PBEsol run on Mg4STe3 (Cm, monoclinic) finished: mh* (harmonic average over directions) = 0.452 m_0, G_VRH = 12.87 GPa, modulus of elasticity (Hill average) = 34.86 GPa, νH = 0.355, isotropic aggregate VP = 4.034 km s⁻¹
PBEsol run on RbBrF6 (rubidium hexafluorobromate) (R-3m, rhombohedral) (remark: without LO-TO splitting) finished: highest phonon wavenumber at q = 0 (without LO–TO splitting) = 556 cm^-1 [observed: RbBrF6 (R-3): highest zone-centre phonon = 564 cm⁻¹ (powder, Raman spectroscopy at room temperature)]
LDA run on AlV2 (Cmcm, orthorhombic) finished: ΔEf = -0.16 eV per atom
r²SCAN+rVV10 run on HgMgNaSb (F-43m, cubic) finished: atomic volume = 23.6 Å³/atom